CuLaTe [P6̄m2, no. 187] by rev-vdW-DF2 (remark: doubtful) -> mean Fermi velocity 3.704 10⁵ m/s
cobalt phosphosulfide [P2₁3, no. 198] by HSEsol -> volume 12.7 Å³/atom
fluorite-type PtSn2 [Fm-3m] by optB86b-vdW -> volume 23.0 Å³/atom; vs experiment: volume = 22.19 Å³/atom (diffraction)
ordered In₀.₅Ga₀.₅N [P3m1, no. 156] by evGW@r²SCAN -> calculated smallest direct gap 1.376 eV; vs experiment: In0.5Ga0.5N (alloy, wurtzite, P63mc): band gap = 1.75 eV (film, 295 K, optical absorption)
Cu₂GaO₄Sc [P6̄m2, no. 187], (2+2) SL by PBEsol -> bulk modulus 154 GPa
Ba2SrCa3Mg6 [C2/m] by optB88-vdW -> density of states within about 0.4 eV of the Fermi level 0.881 states/eV per atom
B₂BaCPt₂ [I4/mmm, no. 139] by PET-OMat-S (machine-learned potential) -> volume 14.4 Å³/atom
A15 Mo3Si [Pm-3n], on the lattice of Ti3Si by LDA (remark: without LO-TO splitting) -> top optical phonon 326 cm-1